Relaxed structures from a DFT study of interstitial Ni in Sb2S3 (Pnma)

They can include metastable forms and reference structures, such as a clean host or a free molecule. Learned potentials proposed many of the starting structures, and made any amorphous part.

A periodic cell (NiS72Sb48), relaxed in r2SCAN+rVV10:
121
Lattice="0 11.4668 -11.2231 0 -11.4668 -11.2231 -11.522 0 -11.2231" pbc="T T T"
S -11.52 -0.527 -29.839
Sb -11.498 3.164 -29.644
Sb -9.573 -1.196 -28.098
S -11.49 1.423 -26.994
S -7.662 1.421 -27.009
S -7.653 -2.333 -26.378
S -11.514 -2.304 -26.334
Sb -9.575 2.533 -25.755
S -9.608 -5.223 -25.569
S -9.597 6.243 -25.568
S -9.559 0.531 -24.204
S -5.752 0.537 -24.196
Sb -5.755 -3.207 -24.061
Sb -9.586 -3.193 -24.048
S -11.513 3.441 -23.463
S -7.657 3.478 -23.413
S -11.506 -4.299 -22.803
S -7.67 -4.289 -22.777
S -7.7 7.169 -22.804
Sb -11.52 1.168 -22.472
Sb -7.672 1.196 -22.45
Sb -3.845 1.225 -22.455
Sb -9.581 -6.903 -21.693
Sb -9.619 4.564 -21.691
Sb -5.793 4.606 -21.649
S -9.549 -1.435 -21.431
S -5.745 -1.438 -21.424
S -1.938 -1.437 -21.422
S -9.653 10.034 -21.429
S -9.594 -9.166 -20.7
S -9.613 2.298 -20.702
S -5.744 2.35 -20.654
S -1.94 2.351 -20.656
Sb -11.483 -2.567 -20.168
Sb -7.66 -2.532 -20.165
Sb -7.722 8.901 -20.172
Sb -3.841 -2.533 -20.148
S -3.841 -6.263 -19.952
S -7.658 -6.263 -19.94
S -11.493 -6.247 -19.91
S -7.71 5.219 -19.913
S -3.842 5.309 -19.8
S -11.519 -0.546 -18.64
S -7.681 -0.526 -18.619
S -3.841 -0.521 -18.617
Ni -3.839 7.188 -18.633
S -7.682 10.92 -18.638
Sb -7.661 -8.29 -18.421
Sb -7.705 3.164 -18.425
Sb -3.84 3.179 -18.364
S -5.804 7.957 -17.979
S -9.592 -3.462 -17.863
S -9.613 8.005 -17.863
S -5.756 -3.443 -17.848
S -1.927 -3.441 -17.849
S -9.576 -7.198 -17.153
S -5.75 -7.187 -17.154
S -1.933 -7.187 -17.155
S -9.63 4.268 -17.154
S -5.799 4.237 -17.116
S -1.886 4.238 -17.114
Sb -9.632 -1.194 -16.88
Sb -5.771 -1.177 -16.87
Sb -1.913 -1.176 -16.869
Sb -5.722 10.248 -16.943
Sb -11.487 -4.609 -16.106
Sb -7.669 -4.57 -16.1
Sb -3.842 -4.562 -16.093
Sb -0.013 -4.571 -16.099
Sb -7.717 6.859 -16.107
Sb -3.844 6.711 -16.034
S -3.842 -10.038 -15.774
S -7.716 1.424 -15.773
S -3.843 1.439 -15.778
S -3.838 9.052 -15.2
S -7.69 -2.304 -15.111
S -3.841 -2.297 -15.098
Sb -5.752 -8.931 -14.521
Sb -1.935 -8.929 -14.525
Sb -9.634 2.534 -14.536
Sb -5.783 2.533 -14.524
Sb -1.904 2.534 -14.522
S -5.761 -5.223 -14.341
S -1.923 -5.222 -14.341
S -5.821 6.208 -14.314
S -1.864 6.208 -14.316
S -1.934 -10.926 -12.972
S -9.648 0.532 -12.982
S -5.779 0.51 -13.005
S -1.91 0.509 -13.005
Sb -5.785 -3.177 -12.855
Sb -1.903 -3.178 -12.852
Sb -9.62 -3.193 -12.825
Sb -1.927 8.259 -12.838
S -3.842 3.425 -12.253
S -3.842 -7.979 -12.204
S -0.026 -7.987 -12.189
S -7.694 3.444 -12.239
S -3.844 -4.263 -11.588
S -3.84 7.16 -11.573
S -0.011 7.178 -11.553
Sb -3.846 1.165 -11.263
Sb -0.016 -10.27 -11.228
Sb -7.692 1.17 -11.248
Sb -5.757 4.554 -10.482
Sb -1.924 4.553 -10.482
Sb -1.886 -6.857 -10.421
S -5.889 -1.421 -10.251
S -1.798 -1.425 -10.247
S -5.759 2.282 -9.505
S -1.927 2.281 -9.506
Sb -3.842 -2.509 -9.141
Sb -0.021 8.934 -8.94
S -0.024 5.203 -8.717
S -3.843 -0.541 -7.46
Sb -3.841 3.183 -7.205
Sb -0.019 3.176 -7.199
S -1.878 -3.506 -6.76
Sb -1.96 -1.218 -5.718
S -0.024 1.421 -4.564
S -0.028 -2.332 -3.936

A periodic cell (NiS72Sb48, charge +1, atomic moments summing to 0.9 μB), relaxed in r2SCAN+rVV10:
121
Lattice="0 11.4668 -11.2231 0 -11.4668 -11.2231 -11.522 0 -11.2231" pbc="T T T"
S -11.49 -0.501 -29.834
Sb -11.49 3.18 -29.592
Sb -9.557 -1.145 -28.097
S -11.501 1.454 -26.968
S -7.674 1.461 -27.008
S -7.683 -2.272 -26.301
Sb -9.585 2.562 -25.731
S -9.641 -5.185 -25.562
S -9.55 6.288 -25.565
S -5.794 0.494 -24.305
S -9.595 0.524 -24.213
Sb -9.62 -3.194 -23.992
Sb -5.779 -3.181 -24.029
S -11.506 3.439 -23.437
S -7.639 3.43 -23.405
S -7.706 -4.296 -22.766
S -11.484 7.17 -22.769
Sb -3.836 1 -22.697
S -7.656 7.165 -22.746
Sb -11.469 -10.334 -22.494
Sb -7.728 1.149 -22.474
Sb -9.64 -6.922 -21.683
Sb -9.573 4.55 -21.689
Sb -5.723 4.56 -21.609
S -5.779 -1.46 -21.424
S -1.885 -1.465 -21.428
S -9.61 -1.449 -21.394
S -9.582 10.018 -21.393
S -9.617 -9.196 -20.7
S -9.58 2.279 -20.697
S -5.778 2.274 -20.617
S -1.938 2.253 -20.588
Sb -3.832 -2.556 -20.204
Sb -7.685 -2.54 -20.114
Sb -11.505 8.927 -20.113
Sb -7.66 8.93 -20.126
S -7.687 -6.257 -19.94
S -3.842 -6.249 -19.939
Ni -3.881 1.391 -19.852
S -11.511 5.211 -19.939
S -7.672 5.201 -19.917
S -3.847 5.219 -19.848
S -3.819 -0.484 -18.693
S -7.698 -0.496 -18.617
S -7.65 10.964 -18.616
Sb -7.669 -8.263 -18.402
Sb -7.705 3.182 -18.386
Sb -3.834 3.288 -18.128
S -9.608 -3.414 -17.852
S -5.74 -3.377 -17.872
S -1.927 -3.38 -17.865
S -9.582 8.05 -17.845
S -5.75 8.035 -17.818
S -9.562 -7.163 -17.129
S -5.75 -7.166 -17.141
S -1.924 -7.168 -17.144
S -9.631 4.303 -17.131
S -5.872 4.344 -17.061
S -1.794 4.357 -17.055
Sb -9.635 -1.142 -16.878
Sb -5.831 -1.152 -16.817
Sb -1.838 -1.153 -16.813
Sb -5.753 10.305 -16.843
Sb -11.517 -4.535 -16.072
Sb -7.672 -4.537 -16.103
Sb -3.835 -4.513 -16.091
Sb -0.002 -4.539 -16.098
Sb -7.683 6.93 -16.07
Sb -3.838 6.92 -16.051
S -3.838 -9.998 -15.8
S -7.698 1.452 -15.741
S -3.835 1.511 -15.738
S -11.506 -2.266 -15.082
S -3.835 -2.25 -15.101
S -7.655 -2.241 -15.143
S -0.011 -2.248 -15.133
S -3.834 9.183 -15.069
Sb -5.758 -8.888 -14.556
Sb -1.918 -8.887 -14.559
Sb -9.614 2.567 -14.519
Sb -5.784 2.575 -14.452
Sb -1.892 2.579 -14.459
S -5.755 -5.184 -14.352
S -1.92 -5.188 -14.351
S -5.768 6.261 -14.311
S -1.9 6.265 -14.313
S -1.879 -10.977 -13.094
S -9.61 0.524 -12.992
S -5.76 0.521 -12.985
S -1.914 0.524 -12.987
Sb -9.578 -3.19 -12.77
Sb -5.746 -3.191 -12.79
Sb -1.925 -3.193 -12.79
Sb -1.896 8.288 -12.803
S -3.839 -8.106 -12.189
S -0.045 -8.044 -12.175
S -7.692 3.436 -12.219
S -3.838 3.439 -12.232
S -3.836 -4.302 -11.548
S -0.015 -4.306 -11.523
S -3.833 7.201 -11.543
Sb -7.662 1.176 -11.218
Sb -3.839 1.174 -11.233
Sb -0.019 1.17 -11.226
Sb -5.773 4.572 -10.465
Sb -1.911 4.572 -10.461
Sb -1.976 -6.936 -10.38
S -5.747 -1.439 -10.173
S -1.923 -1.442 -10.175
S -5.76 2.297 -9.49
S -1.919 2.298 -9.487
Sb -3.834 -2.532 -8.895
Sb -0.006 -2.54 -8.905
S -0.008 -6.279 -8.693
S -3.836 -0.513 -7.375
S -0.02 -0.503 -7.397
Sb -3.837 3.2 -7.192
Sb -0.002 3.199 -7.179
S -1.922 -3.43 -6.595
Sb -1.914 -1.159 -5.623
S 0.001 1.464 -4.571

A periodic cell (NiS72Sb48, charge +3, atomic moments summing to 0.9 μB), relaxed in r2SCAN+rVV10:
121
Lattice="0 11.4668 -11.2231 0 -11.4668 -11.2231 -11.522 0 -11.2231" pbc="T T T"
Sb -11.423 3.197 -29.706
Sb -9.648 -1.181 -28.091
Sb -11.493 -4.591 -27.276
S -11.442 1.431 -27.073
S -7.643 1.446 -27.001
S -7.648 -2.268 -26.364
Sb -9.569 2.536 -25.733
S -9.643 6.28 -25.594
S -9.532 -5.205 -25.549
S -9.554 0.499 -24.226
S -5.716 0.525 -24.237
Sb -9.586 -3.192 -23.978
Sb -5.715 -3.222 -24.044
S -11.474 -8.014 -23.478
S -7.662 3.425 -23.455
S -7.611 -4.334 -22.768
S -7.738 7.165 -22.757
Sb -11.502 -10.299 -22.519
Sb -7.625 1.137 -22.513
Sb -3.802 1.193 -22.488
Sb -11.42 1.17 -22.423
Sb -9.445 -6.933 -21.771
Sb -9.594 4.517 -21.77
Sb -5.708 4.585 -21.697
S -5.655 -1.458 -21.468
S -1.885 -1.455 -21.457
S -9.499 -1.505 -21.402
S -9.645 10.03 -21.426
S -9.493 -9.23 -20.798
S -9.626 2.236 -20.754
S -5.715 2.319 -20.693
S -1.867 2.341 -20.72
Sb -7.557 -2.588 -20.206
Sb -3.792 -2.564 -20.172
Sb -7.763 8.901 -20.154
S -7.537 -6.39 -19.987
S -11.398 -6.256 -20.002
S -7.698 5.192 -19.98
S -3.798 5.262 -19.969
S -3.803 -6.291 -19.88
Sb -11.357 -2.494 -19.947
S -7.573 -0.517 -18.703
S -3.781 -0.542 -18.652
S -0.032 -0.558 -18.618
Sb -3.782 3.174 -18.587
S -7.761 10.928 -18.606
Sb -7.688 3.182 -18.48
Sb -7.624 -8.363 -18.335
Sb -11.515 3.158 -18.346
S -9.692 -3.32 -18.151
S -5.712 -3.453 -17.881
S -5.759 8.06 -17.891
S -1.914 -3.483 -17.803
S -9.643 7.997 -17.803
S -9.518 -7.172 -17.194
S -5.756 4.245 -17.216
S -9.589 4.298 -17.168
S -1.823 4.275 -17.236
S -5.759 -7.175 -17.106
S -1.88 -7.159 -17.093
Sb -9.521 -1.094 -16.983
Sb -5.74 -1.176 -16.931
Sb -1.926 -1.19 -16.862
Sb -5.872 10.296 -16.851
Sb -3.809 -4.546 -16.16
Sb -3.881 6.952 -16.157
Sb -7.695 6.899 -16.1
Sb -7.653 -4.599 -16.023
S -3.794 1.513 -15.953
S -7.689 1.414 -15.857
S -3.813 -9.993 -15.773
S -11.492 1.455 -15.785
S -7.766 -2.256 -15.255
S -11.51 -2.217 -15.25
S -3.86 -2.33 -15.081
S -3.818 9.197 -15.149
S -0.01 -2.334 -15.036
Sb -5.742 2.67 -14.834
Sb -1.851 2.668 -14.793
Sb -9.569 2.555 -14.563
Sb -5.724 -8.894 -14.511
Sb -1.897 -8.897 -14.498
S -5.725 6.248 -14.391
S -1.88 6.274 -14.415
S -1.948 -5.25 -14.328
S -5.857 -5.215 -14.348
S -5.742 0.468 -13.263
S -1.857 0.507 -13.271
S -1.898 -10.949 -13.02
S -9.577 0.522 -13.028
Sb -1.936 -3.196 -12.943
Sb -9.632 -3.208 -12.779
Sb -5.803 -3.183 -12.806
Sb -1.91 8.271 -12.816
S -3.791 3.518 -12.499
S -3.8 -8.006 -12.248
S -7.572 3.403 -12.245
S -0.003 3.394 -12.23
Sb -3.806 1.19 -12.018
S -3.916 -4.267 -11.587
S -0.016 -4.236 -11.572
S -3.783 7.12 -11.597
S -0.008 7.131 -11.554
Sb -7.704 1.149 -11.266
Sb -1.801 -6.87 -10.519
Sb -5.637 4.431 -10.432
Sb -1.907 4.5 -10.373
S -2.45 -1.061 -10.318
S -5.898 -1.461 -10.209
Ni -3.748 0.667 -9.632
S -5.577 2.095 -9.447
S -1.929 2.184 -9.409
Sb -3.937 -2.521 -8.982
Sb -0.013 8.904 -8.954
S -0.021 5.147 -8.731
S -3.918 -0.403 -7.547
S -0.024 -0.383 -7.464
Sb -3.805 3.18 -7.062
S -1.928 -3.383 -6.706
Sb -1.857 -1.164 -5.634
Sb -0.073 -4.548 -4.905

A periodic cell (NiS72Sb48, charge -2), relaxed in r2SCAN+rVV10:
121
Lattice="0 11.4668 -11.2231 0 -11.4668 -11.2231 -11.522 0 -11.2231" pbc="T T T"
S -11.482 -0.483 -29.837
Sb -9.463 -1.153 -28.14
Sb -11.445 -4.537 -27.326
S -7.675 1.45 -27.057
S -11.487 1.462 -27.017
S -7.65 -2.298 -26.331
Sb -9.558 2.612 -25.888
S -9.613 -5.184 -25.559
S -9.52 6.218 -25.492
S -9.546 0.629 -24.263
S -5.751 0.509 -24.202
Sb -5.713 -3.191 -24.104
Sb -9.491 -3.082 -24.081
S -11.452 -7.969 -23.534
S -7.665 3.529 -23.444
S -11.511 -4.218 -22.906
S -7.699 -4.281 -22.765
S -7.654 7.2 -22.76
S -11.502 7.205 -22.749
Sb -7.768 1.1 -22.477
Sb -3.844 1.302 -22.415
Sb -9.455 -6.906 -21.861
Sb -5.909 4.558 -21.869
S -9.271 -1.253 -21.719
Sb -9.652 4.597 -21.678
S -5.692 -1.389 -21.404
S -1.916 -1.411 -21.383
S -9.657 10.083 -21.404
S -9.639 -9.055 -20.658
S -9.641 2.299 -20.744
S -1.92 2.508 -20.693
S -5.706 2.422 -20.649
Sb -7.693 -2.487 -20.353
Sb -7.66 8.972 -20.359
Sb -3.821 -2.515 -20.128
S -7.618 -6.233 -19.975
S -7.737 5.234 -19.976
S -3.798 -6.277 -19.936
S -3.767 5.406 -19.774
S -7.769 -0.534 -18.638
S -3.865 -0.486 -18.615
S -7.585 10.928 -18.636
Sb -7.655 -8.265 -18.461
Sb -7.706 3.198 -18.466
Sb -3.815 3.221 -18.469
Sb -0.017 3.215 -18.46
S -1.912 -3.385 -17.872
S -9.662 -3.527 -17.795
S -5.785 -3.428 -17.842
S -5.691 7.936 -17.804
S -9.574 8.032 -17.844
S -9.556 -7.173 -17.189
S -5.731 -7.162 -17.169
S -9.632 4.297 -17.174
S -5.804 4.289 -17.192
S -1.917 -7.156 -17.147
S -1.912 4.232 -17.076
Sb -9.743 -1.21 -16.955
Sb -5.611 10.248 -16.956
Sb -5.885 -1.148 -16.916
Sb -1.917 -1.131 -16.912
Sb -7.729 -4.549 -16.102
Sb -3.912 -4.533 -16.095
Sb -7.621 6.909 -16.11
Sb -11.512 -4.631 -16.03
Sb -3.831 6.829 -16.034
S -3.822 -9.993 -15.753
S -7.685 1.451 -15.833
S -3.874 1.465 -15.788
S -7.701 -2.288 -15.108
S -3.827 -2.265 -15.096
S -0.005 -2.276 -15.092
S -11.489 -2.39 -14.985
S -3.864 9.068 -14.986
Sb -5.805 2.612 -14.652
Sb -1.919 2.592 -14.555
Sb -1.92 -8.884 -14.479
Sb -9.628 2.545 -14.457
Sb -5.73 -8.929 -14.446
S -1.921 -5.191 -14.371
S -5.739 -5.169 -14.328
S -5.832 6.207 -14.276
S -1.917 6.183 -14.238
Sb -1.915 -3.065 -13.099
S -1.926 0.539 -13.062
S -9.62 0.512 -12.985
S -5.817 0.617 -13.042
S -1.921 -10.877 -12.941
Sb -9.644 -3.176 -12.877
Sb -5.86 -3.066 -12.844
Sb -1.92 8.262 -12.844
S -3.913 -7.975 -12.309
S -3.828 3.463 -12.275
S -0.014 3.467 -12.271
S -7.701 3.526 -12.21
S -3.848 -4.209 -11.675
S -3.852 7.2 -11.524
Sb -7.623 1.111 -11.258
Sb -3.85 1.201 -11.289
Sb -0.041 1.204 -11.281
Sb -0.019 -10.167 -11.216
S -6.071 -1.255 -10.48
Sb -1.914 4.565 -10.533
S -1.907 -1.37 -10.368
Sb -5.694 4.601 -10.448
Sb -1.915 -6.471 -10.274
S -1.921 2.279 -9.563
S -5.726 2.297 -9.525
Sb -0.267 -2.959 -9.383
Sb -3.565 -2.938 -9.375
Sb -0.007 8.956 -8.902
S -0.036 5.192 -8.718
S -0.063 -6.07 -8.549
Ni -1.925 -4.555 -8.428
S -3.75 -0.661 -7.449
S -0.081 -0.666 -7.447
Sb -0.009 3.173 -7.161
Sb -3.829 3.175 -7.143
S -1.914 -3.61 -6.395
Sb -1.915 -1.127 -5.806
S -0.016 1.476 -4.532

A periodic cell (NiS72Sb48, charge -1, atomic moments summing to 0.7 μB), relaxed in r2SCAN+rVV10:
121
Lattice="0 11.4668 -11.2231 0 -11.4668 -11.2231 -11.522 0 -11.2231" pbc="T T T"
S -11.515 -0.517 -29.791
Sb -11.512 3.242 -29.488
Sb -9.57 -1.168 -28.042
S -11.505 1.455 -26.958
S -7.685 1.452 -26.966
S -11.514 -2.281 -26.258
S -7.688 -2.295 -26.283
Sb -9.588 2.548 -25.656
S -9.608 -5.195 -25.483
S -9.611 6.266 -25.494
S -9.605 0.523 -24.181
S -5.779 0.527 -24.156
Sb -9.615 -3.158 -23.987
Sb -5.756 -3.14 -23.976
S -7.695 3.48 -23.429
S -11.515 -4.258 -22.708
S -7.678 -4.251 -22.715
S -7.682 7.227 -22.729
Sb -3.858 1.187 -22.422
Sb -7.738 1.25 -22.358
Sb -9.621 -6.893 -21.633
Sb -5.827 4.656 -21.645
Sb -9.536 4.644 -21.491
S -9.59 -1.433 -21.332
S -5.763 -1.432 -21.344
S -1.926 -1.428 -21.336
S -9.606 10.035 -21.345
S -9.617 -9.176 -20.7
S -9.653 2.3 -20.727
S -1.901 2.286 -20.683
S -5.878 2.383 -20.634
Sb -7.68 -2.594 -20.142
Sb -11.519 -2.533 -20.061
Sb -3.844 -2.531 -20.077
Sb -7.684 8.916 -20.113
S -7.704 -6.254 -19.92
S -3.846 -6.24 -19.924
S -7.657 5.196 -19.85
S -3.846 5.188 -19.851
Ni -6.482 3.529 -18.793
S -7.642 -0.577 -18.565
S -3.835 -0.509 -18.554
S -7.674 10.941 -18.57
Sb -7.689 -8.261 -18.365
Sb -3.941 3.12 -18.178
Sb -8.406 2.284 -17.904
S -9.601 -3.416 -17.809
S -5.745 -3.441 -17.774
S -1.918 -3.428 -17.787
S -9.6 8.027 -17.798
S -5.766 8.018 -17.777
S -9.553 -7.134 -17.087
S -5.788 -7.141 -17.132
S -2.046 -7.114 -17.063
S -9.738 4.307 -17.028
S -5.639 4.379 -16.955
S -1.761 4.369 -16.985
Sb -5.731 -1.172 -16.789
Sb -1.891 -1.157 -16.816
Sb -9.62 -1.142 -16.834
Sb -5.752 10.307 -16.807
Sb -7.69 6.902 -16.052
Sb -0.009 -4.557 -16.005
Sb -7.709 -4.538 -16.017
Sb -3.853 -4.543 -16.023
Sb -3.88 6.907 -16.04
S -3.887 -10.024 -15.758
S -3.847 1.464 -15.749
S -7.685 1.451 -15.617
S -7.687 -2.275 -15.031
S -3.828 -2.277 -15.033
S -3.844 9.196 -15.048
Sb -1.871 2.604 -14.487
Sb -5.704 2.667 -14.513
Sb -5.787 -8.942 -14.433
Sb -2.023 -8.915 -14.437
S -5.769 -5.194 -14.271
S -1.917 -5.197 -14.257
Sb -9.749 2.606 -14.265
S -5.769 6.297 -14.27
S -1.915 6.284 -14.263
S -1.95 0.534 -12.997
S -5.758 0.57 -13.002
S -1.994 -10.943 -12.919
S -9.616 0.504 -12.945
Sb -9.614 -3.169 -12.782
Sb -5.763 -3.149 -12.781
Sb -1.917 8.311 -12.761
Sb -1.917 -3.167 -12.749
S -0.035 3.442 -12.256
S -0.006 -8.064 -12.25
S -3.875 -8.012 -12.154
S -7.706 3.458 -12.224
S -3.837 3.474 -12.204
S -3.842 -4.259 -11.496
S -3.845 7.213 -11.498
S -0.007 7.209 -11.491
Sb -7.67 1.186 -11.25
Sb -3.844 1.185 -11.255
Sb -0.029 1.196 -11.235
Sb -0.048 -10.271 -11.122
Sb -5.735 4.572 -10.445
Sb -1.865 4.562 -10.443
Sb -2.008 -6.868 -10.318
S -5.762 -1.427 -10.135
S -1.92 -1.425 -10.115
S -5.772 2.313 -9.468
S -1.927 2.295 -9.484
Sb -3.84 -2.532 -8.884
Sb -0.001 8.923 -8.869
S -0.005 -6.239 -8.651
S -0.014 5.202 -8.62
S -3.851 -0.52 -7.339
S 0 -0.497 -7.34
Sb -3.887 3.221 -7.157
Sb -0.09 3.208 -6.973
S -1.922 -3.424 -6.573
Sb -1.929 -1.162 -5.566
Sb -0.05 -4.555 -4.813
S -0.088 1.486 -4.447
S -0.008 -2.26 -3.827

A periodic cell (NiS36Sb24, charge +2), relaxed in r2SCAN+rVV10 with forces of up to 0.13 eV/Å left:
61
Lattice="0 0 -11.2231 0 -11.4668 0 -11.522 0 0" pbc="T T T"
Sb -11.509 -10.272 -11.206
Sb -7.714 -10.272 -11.204
Sb -9.598 -6.89 -10.492
Sb -5.78 -6.904 -10.472
Sb -1.892 -6.902 -10.455
S -9.624 -1.43 -10.086
S -5.739 -1.441 -10.104
S -1.958 -1.439 -10.102
S -9.607 -9.17 -9.501
S -5.723 -9.169 -9.497
S -1.955 -9.174 -9.48
Ni -3.85 -0.559 -9.462
Sb -3.841 -3.122 -9.337
Sb -11.492 -2.559 -8.796
Sb -7.737 -2.548 -8.804
S -11.517 -6.235 -8.715
S -7.686 -6.24 -8.727
S -3.842 -6.25 -8.71
S -7.683 -0.488 -7.353
S -0.014 -0.496 -7.344
S -3.852 -0.388 -7.344
Sb -3.828 -8.287 -7.167
Sb -11.502 -8.249 -7.174
Sb -7.678 -8.248 -7.169
S -9.598 -3.395 -6.625
S -5.746 -3.437 -6.623
S -1.933 -3.438 -6.625
S -9.582 -7.156 -5.902
S -5.76 -7.167 -5.899
S -1.895 -7.176 -5.897
Sb -5.764 -1.163 -5.66
Sb -1.934 -1.173 -5.648
Sb -9.611 -1.131 -5.623
Sb -3.834 -4.535 -4.931
Sb -11.506 -4.566 -4.834
Sb -7.669 -4.561 -4.833
S -3.873 -10.014 -4.589
S -0.019 -10.056 -4.543
S -7.699 -10.047 -4.55
S -3.835 -2.307 -3.853
S -0.022 -2.279 -3.858
S -7.656 -2.285 -3.837
Sb -9.623 -8.946 -3.267
Sb -5.784 -8.913 -3.336
Sb -1.938 -8.928 -3.323
S -9.598 -5.178 -3.07
S -5.758 -5.196 -3.107
S -1.909 -5.196 -3.112
S -5.743 -10.959 -1.764
S -1.961 -10.971 -1.769
Sb -5.839 -3.107 -1.756
S -9.608 -10.964 -1.737
Sb -1.829 -3.13 -1.73
Sb -9.593 -3.153 -1.534
S -3.843 -7.989 -1.055
S -7.685 -8.023 -1.001
S -0.01 -8.029 -1.01
S -3.824 -4.268 -0.407
S -7.64 -4.191 -0.299
S -0.003 -4.223 -0.298
Sb -3.858 -10.254 -0.171

A periodic cell (NiS36Sb24, charge +4), relaxed in r2SCAN+rVV10 with forces of up to 0.25 eV/Å left:
61
Lattice="0 0 -11.2231 0 -11.4668 0 -11.522 0 0" pbc="T T T"
Sb -3.779 -10.279 -11.197
Sb -0.007 -10.182 -11.043
Sb -9.269 -6.99 -10.574
Sb -5.591 -6.858 -10.349
S -5.872 -1.486 -10.172
S -9.738 -1.548 -10.06
S -1.988 -1.486 -10.044
S -9.583 -9.171 -9.479
S -5.642 -9.17 -9.46
S -1.826 -8.861 -9.532
S -0.014 -5.296 -9.329
Ni -1.59 -6.652 -8.938
Sb -7.782 -2.622 -8.91
Sb -3.931 -2.585 -8.902
S -7.555 -6.302 -8.731
S -3.811 -6.191 -8.608
Sb -0.115 -2.49 -8.624
Sb -3.808 -8.325 -7.291
S -7.717 -0.601 -7.329
S -3.975 -0.564 -7.332
Sb -7.617 -8.344 -7.159
S -0.084 -0.474 -7.206
Sb -11.34 -8.711 -6.81
S -9.685 -3.454 -6.566
S -2.006 -3.444 -6.58
S -1.591 -7.031 -6.511
S -5.825 -3.527 -6.382
S -9.554 -7.165 -6.038
S -5.729 -7.249 -5.906
Sb -5.847 -1.139 -5.71
Sb -9.677 -1.226 -5.503
Sb -2.007 -1.218 -5.509
Sb -0.062 -4.593 -4.851
Sb -4.005 -4.648 -4.776
Sb -7.749 -4.676 -4.695
S -7.669 -10.103 -4.575
S -3.82 -10.013 -4.619
S -11.482 -10.003 -4.541
S -0.083 -2.312 -3.837
S -7.881 -2.424 -3.618
S -3.812 -2.41 -3.647
Sb -5.738 -8.939 -3.426
Sb -9.481 -8.957 -3.23
Sb -1.992 -8.988 -3.193
S -9.732 -5.327 -3.015
S -5.827 -5.269 -3.017
S -1.907 -5.288 -3.01
S -1.875 -10.977 -1.758
S -9.595 -10.951 -1.706
S -5.702 -10.93 -1.721
Sb -2.115 -3.146 -1.739
Sb -9.549 -3.255 -1.647
Sb -5.826 -3.162 -1.506
S -3.86 -8.092 -1.173
S -11.439 -8.047 -1.134
S -7.612 -8.035 -0.983
S -7.716 -4.314 -0.276
S -3.883 -4.248 -0.293
Sb -1.863 -6.632 -0.241
S -0.053 -4.536 -0.061
Sb -7.631 -10.38 -0.04

A periodic cell (NiS72Sb48, charge +4), relaxed in r2SCAN+rVV10:
121
Lattice="0 11.4668 -11.2231 0 -11.4668 -11.2231 -11.522 0 -11.2231" pbc="T T T"
Sb -11.386 2.73 -29.213
Sb -9.638 -1.21 -28.051
Sb -11.516 -4.585 -27.305
S -11.493 1.49 -26.976
S -7.671 1.462 -27.003
S -7.778 -2.421 -26.057
Sb -9.494 2.562 -25.584
S -9.663 -5.321 -25.475
S -9.669 6.265 -25.527
Sb -9.426 -3.221 -24.198
S -9.571 0.477 -24.215
S -5.677 0.534 -24.174
Sb -5.661 -3.178 -23.967
S -11.464 -7.962 -23.571
S -7.675 3.395 -23.474
S -11.497 3.367 -23.447
S -7.598 -4.266 -22.767
S -7.782 7.168 -22.712
Sb -7.646 1.136 -22.464
Sb -3.76 1.234 -22.466
Sb -11.514 1.123 -22.396
Sb -9.283 -6.937 -21.796
Sb -9.56 4.518 -21.668
Sb -5.742 4.601 -21.575
S -5.725 -1.452 -21.416
S -1.894 -1.417 -21.364
S -9.656 10.049 -21.368
S -9.62 -1.529 -21.314
S -9.596 -9.114 -20.717
S -9.595 2.242 -20.701
S -5.741 2.313 -20.662
S -1.854 2.625 -20.721
Sb -7.68 -2.576 -20.163
Sb -7.721 8.916 -20.158
Sb -3.828 -2.532 -20.134
S -7.537 -6.281 -19.959
S -3.751 -6.27 -19.882
S -11.499 5.184 -19.925
S -7.686 5.197 -19.899
S -3.88 5.251 -19.849
S -7.608 -0.531 -18.611
S -3.83 -0.515 -18.59
S -7.732 10.923 -18.588
S -0.005 -0.618 -18.542
Sb -3.846 3.148 -18.489
Sb -7.631 -8.315 -18.374
Sb -7.697 3.137 -18.386
Sb -11.515 3.159 -18.388
S -9.648 -3.351 -17.914
S -5.69 -3.461 -17.712
S -1.971 -3.484 -17.749
S -1.652 4.436 -17.717
S -9.589 7.949 -17.726
S -5.875 7.986 -17.701
S -9.599 -7.133 -17.311
S -5.73 -7.176 -17.145
S -1.903 -7.197 -17.12
S -5.793 4.226 -17.13
S -9.608 4.276 -17.138
Sb -5.805 -1.109 -16.926
Sb -5.756 10.332 -16.918
Sb -1.896 -1.193 -16.83
Sb -9.624 -1.148 -16.787
Sb -3.916 -4.573 -16.073
Sb -7.719 -4.575 -15.984
Sb -7.67 6.828 -16.018
Sb -3.896 6.881 -16.034
S -3.837 -10.055 -15.813
S -11.496 1.411 -15.786
S -7.682 1.389 -15.813
S -3.807 1.563 -15.785
S -7.745 -2.279 -15.086
S -3.815 9.161 -15.085
S -0.024 -2.334 -15.043
S -3.802 -2.368 -14.87
Sb -1.915 -8.965 -14.565
Sb -9.581 2.525 -14.572
Sb -5.767 2.593 -14.629
Sb -5.739 -8.929 -14.541
S -5.879 -5.221 -14.291
Sb -1.995 2.607 -14.281
S -5.676 6.228 -14.28
S -1.883 6.245 -14.33
S -1.903 -5.256 -14.225
S -1.894 -10.919 -12.957
Sb -2.129 -3.098 -12.994
S -1.884 0.486 -13.019
S -5.817 0.56 -13.028
S -9.646 0.576 -12.939
Sb -9.651 -3.183 -12.755
Sb -5.918 -3.155 -12.794
Sb -1.912 8.258 -12.77
S -3.912 -8.02 -12.345
S -3.783 3.373 -12.316
S -7.643 3.491 -12.209
S -3.951 -4.188 -11.562
Sb -1.906 -6.525 -11.512
S -3.766 7.149 -11.49
S -0.015 7.162 -11.473
S -0.058 -4.526 -11.261
Sb -7.695 1.143 -11.297
Sb -3.882 1.136 -11.248
Sb -0.042 -10.118 -11.086
Sb -1.835 4.527 -10.424
Sb -5.597 4.586 -10.371
S -5.83 -1.44 -10.184
S -1.967 -1.473 -10.085
S -1.903 2.234 -9.494
S -5.672 2.274 -9.516
S -0.089 -5.271 -9.321
Ni -1.679 -6.643 -9.012
Sb -0.018 8.841 -8.983
Sb -3.877 -2.563 -8.941
Sb -0.032 -2.428 -8.6
S -3.954 -0.535 -7.362
S -0.025 -0.357 -7.285
Sb -3.804 3.14 -7.143
S -1.923 -3.361 -6.656
Sb -1.961 -1.162 -5.527
Sb -0.034 -4.552 -4.854
S -0.014 -2.247 -3.907
